Simulation summary

| crystal | symmetry | case | functional | remark | result | lab value |
|---|---|---|---|---|---|---|
| YRhPtSi2 | I-4m2 | neutral Si vacancy, 25-atom cell | BEEF-vdW | - | density of states within about 0.4 eV of the Fermi energy 0.513 states/eV per atom | - |
| Ba₈La | I4/mmm | - | GGA-PBEsol | without LO-TO splitting | highest Γ-point phonon frequency 69 cm^-1 | - |
| Rh₃Ga | Pm3̄m | - | AM05 | - | density of states within about 0.2 eV of the Fermi energy 1.169 states/eV per atom; average vF 2.898 10⁵ m/s | - |
| BaLaAl₂O₆ | Fm3̄m | Sc_La center, 1 in 4 | r2SCAN+D3(BJ)-ATM | - | energy of substitution 2.16 eV | - |
| SnGe7C2 | I-4m2 | - | PET-OMAD-S (machine-learned potential) | - | elastic tensor component C44 50.51 GPa; Poisson's ratio (Hill) 0.312; empirical-model Hv 5.635 GPa; longitudinal acoustic velocity (polycrystalline average) 4.880 km/s; vt (polycrystal) 2.551 km/s; ΘD (elastic) 319.2 K | - |
| Hf₃TiS₅Se₃ | Cm | 2D form, 2 layers | DFT-LDA | - | ionization energy 6.04 eV | - |
| MnCl₄ | C2/c | Clᵢ[0] center, 30-atom cell, Mn-rich | HSE06 hybrid DFT | doubtful: it includes the strain energy of another functional's geometry | formation energy E_f 1.71 eV | - |
| MnFe3 | P4/mmm | - | v2-sregTM | - | density of states within about 0.4 eV of the Fermi energy 0.824 states/eV per atom; spin polarisation near the Fermi level 34.14 %; maximum local spin moment 2.339 μB | - |
| IrPt | I41/amd | - | HSE06 hybrid DFT | - | density of states within about 0.2 eV of the Fermi energy 0.812 states/eV per atom; average vF 5.733 10⁵ m/s | - |
| PtSbSe | Pmn2₁ | - | MACE-MPA-0 (machine-learned potential) | - | bulk modulus 96 GPa | - |
| MgPtSn | P-62m | - | GGA-PBEsol | - | elastic tensor component C33 93.87 GPa; elastic tensor component C44 44.68 GPa; Poisson's ratio (Hill) 0.349; longitudinal acoustic velocity (polycrystalline average) 3.882 km/s; vt (polycrystal) 1.870 km/s; ΘD (elastic) 234.9 K | - |
| VMnRuZn | F4̄3m | - | r2SCAN meta-GGA | doubtful | magnetic moment 0.52 μB per atom | - |
| Re2SSe2Te | P-1 | sheet, 2 layers | r2SCAN+D3(BJ) | - | ionization energy 5.20 eV | - |
| Hf5Zr3C8 | P3m1 | neutral Zr vacancy (site 2 of 3), 48-atom cell, from the pure elements | MACE-MPA-0 (machine-learned potential) | - | formation energy E_f 7.34 eV | - |
| NiAuSn₂ | Pmmn | (100) surface plane, 7.7 Å film | HSE03 | doubtful: it includes the strain energy of another functional's geometry | γ_surf 0.70 J/m2 | - |
| Ti₅Ru₆Sb | Immm | V_Ru[0] center (next to 6 Ru, 1 Sb and 7 Ti), 24-atom cell, from the pure elements | r2SCAN+SOC | doubtful: it includes the strain energy of another functional's geometry | formation energy E_f 1.91 eV | - |
| VW₇Mo₄Pd₄ | I4mm | - | r2SCAN meta-GGA | - | density 14.49 g/cm^3; avg. NN distance rNN 2.698 Å; a-axis lattice constant 4.507 Å; unit-cell parameter c 24.23 Å; average distance between V and its 14 nearest neighbours 2.913 Å; average distance between W and its 14 nearest neighbours 2.898 Å | - |
| Co₂PdNi | P6̄m2 | - | SevenNet-0 (machine-learned potential) | - | V/N 12.4 Å^3/atom | - |
| MnCo₄Al₅ | P4/mmm | (101) surface plane, 11.1 Å film | r2SCAN meta-GGA | doubtful | calculated band gap 0.00 eV | - |
| Ta₃Mo₅ | I4mm | (100) surface plane, 11.2 Å film | DFT-LDA | doubtful: it includes the strain energy of another functional's geometry | γ_surf 3.33 J/m2 | - |
| CaYO2Cl | C2/m | I substituting for Cl, 1 in 6 | r2SCAN meta-GGA | - | energy of substitution 1.22 eV | - |
| Ru₅GeSi₄ | P4/mmm | (110) surface plane, 4.1 Å film | r2SCAN meta-GGA | - | density of states within about 0.2 eV of the Fermi energy 0.661 states/eV per atom | - |
| TiMnSb | P4/nmm | (100) surface plane, 8.1 Å film | PBEsol+DMFT | - | highest long-lived on-site d-electron moment in the paramagnetic (PM) phase 1.286 μB; instantaneous d-shell moment (maximum over sites) 2.312 μB; quasiparticle mass renormalization 1.881 | - |
| rock-salt KH | - | - | DFT-LDA | - | bulk modulus 18 GPa | bulk modulus = 15.6 GPa (powder, high-pressure X-ray diffraction) |